Calculated properties

Task: estimate the PBE+D3 result for zinc-blende CdTe (space group F-43m).
Answer: mean atomic volume 34 Å^3/atom
As measured, it has a volume of 34.01 Å³/atom (diffraction).

Task: estimate the DFT (LDA) result for RhCuAl$_{4}$ (space group I422).
Answer: mean atomic volume 15 Å^3/atom

Q: What does DFT-PBE give for FeCu (space group P4/mmm)?
A: The mean atomic volume is 12 Å^3/atom.

Q: What does PET-MAD-S 1.6 (machine-learned potential) give for VSbO5 (space group Pm)?
A: The mean atomic volume is 13 Å^3/atom.